* Ba2ZnCl6 (barium zinc chloride) in P2_1: a hybrid's calculation of manganese's light (HSE06 ΔSCF on r2SCAN+U's structure, scaled to measurement) Mn²⁺ emission energy 1.92 eV
* calcite (CCaO3): a hybrid's calculation of manganese's light (HSE06 ΔSCF on r2SCAN+U's structure, scaled to measurement) Mn²⁺ emission energy 2.03 eV
* α-CdSO4 in Pmn21: a hybrid's calculation of manganese's light (HSE06 ΔSCF on r2SCAN+U's structure, scaled to measurement) Mn²⁺ emission energy 2.27 eV
* CdClF in P4/nmm, ion: Mn2+: a hybrid's calculation of manganese's light (HSE06 ΔSCF on r2SCAN+U's structure, scaled to measurement) Mn²⁺ emission energy 1.95 eV
* La3MgAlS7 in P63: a hybrid's calculation of manganese's light (HSE06 ΔSCF on r2SCAN+U's structure, scaled to measurement) Mn²⁺ emission energy 1.51 eV
* Mg2ZnCl6 (magnesium zinc chloride) in P-31m: a hybrid's calculation of manganese's light (HSE06 ΔSCF on r2SCAN+U's structure, scaled to measurement) Mn²⁺ emission energy 1.88 eV
* TlMgCl3 (thallium magnesium chloride) in P6_3/mmc: a hybrid's calculation of manganese's light (HSE06 ΔSCF on r2SCAN+U's structure, scaled to measurement) Mn²⁺ emission energy 1.73 eV
* CaMg2Al6O12 (calcium magnesium aluminum oxide) in P-6: a hybrid's calculation of manganese's light (HSE06 ΔSCF on r2SCAN+U's structure, scaled to measurement) Mn²⁺ emission energy 1.54 eV
* GeLi2MgO4 in Pmn2_1: a hybrid's calculation of manganese's light (HSE06 ΔSCF on r2SCAN+U's structure, scaled to measurement) Mn²⁺ emission energy 2.32 eV
* SrMgF4 in Cmc21: a hybrid's calculation of manganese's light (HSE06 ΔSCF on r2SCAN+U's structure, scaled to measurement) Mn²⁺ emission energy 2.00 eV
* CsMgCl3 (cesium magnesium chloride) in P6_3/mmc: a hybrid's calculation of manganese's light (HSE06 ΔSCF on r2SCAN+U's structure, scaled to measurement) Mn²⁺ emission energy 1.82 eV
* CdI2O6 in Aea2: a hybrid's calculation of manganese's light (HSE06 ΔSCF on r2SCAN+U's structure, scaled to measurement) Mn²⁺ emission energy 2.02 eV